Formula	Symmetry	Case	Functional	Remark	Calculated band-gap energy [eV]	experimental value
Hg2SrTl	Fm-3m	-	PBE+rVV10L	-	0.00	-
Fe3NiP4	Cm	-	PBE	-	0.00	-
rutile GeO2	-	[100] axis strained uniaxially by -2%	LDA	-	2.08	unstrained GeO2 (rutile, P42/mnm): band gap 4.68 eV (10 K, optical absorption)
MoS2Se2W	P-6m2	-	GFN1-xTB (tight binding)	doubtful: it relaxed to a cell whose proportions differ from the given one's by over 8%	0.52	MoS2Se2W (alloy, P63/mmc): optical gap 1.74 eV (nanostructure, UV-Vis absorbance)